DFT results

At the HSE level, TaNbFe in Fmmm shows a volume of 15.4 Å³ per atom.
According to GGA-PBEsol, Hf2 Nb1 Si2 Ta1 in Pma2 ((1,1) superlattice) has a volume of 16.9 Å³ per atom.
At the optB88-vdW level, CrB-type YGe in Cmcm shows a volume of 23.2 Å³ per atom.
At the HISS level, ZrTiNb4Cd2 in P-4m2 (1 + 1 superlattice) shows a volume of 18.7 Å³ per atom.
At the PET-OMAD-S (machine-learned potential) level, In2GaAlSb2As2 in Cm (2 + 2 superlattice) shows a volume of 28.4 Å³ per atom.
At the GGA-PBEsol level, Ag1 Au1 Cu1 In1 in Pmm2 ((1,1) superlattice) shows a volume of 16.6 Å³ per atom.
At the r²SCAN level, As1 Ga4 P2 Sb1 in Pm ((2,2) superlattice) shows a volume of 22.8 Å³ per atom.
At the vdW-DF3-opt2 level, Hg5ZnSeSTe4 in P3m1 (2 + 2 superlattice) shows a volume of 32.0 Å³ per atom.
According to r²SCAN, Al3 Cu1 Pt1 Ru1 in Cmmm ((1,1) superlattice) has a volume of 13.5 Å³ per atom.
According to LDA, CuAuS2F2 in P2/c (2 + 2 superlattice) has a volume of 15.1 Å³ per atom.
According to SevenNet-0 (machine-learned potential), Sb1 Se1 U1 in P4/nmm has a volume of 25.1 Å³ per atom. In experiments on it, the volume is 25.20 Å³/atom (diffraction).
At the EAM (force field) level, Co1 Ta1 in Pm-3m (remark: not the ground state) shows a volume of 14.1 Å³ per atom.
According to r²SCAN, titanium orthosilicate in I4_1md has a volume of 9.1 Å³ per atom.
According to GGA-PBEsol, Pt3 Rb2 Se4 in Fmmm has a volume of 27.0 Å³ per atom.
According to GFN1-xTB (tight binding), Ga1 In1 P2 in P-42_1m ((2,2) superlattice) has a volume of 25.4 Å³ per atom.
At the r²SCAN level, TaTiW2 in Pmma (4 + 4 superlattice) shows a volume of 16.4 Å³ per atom.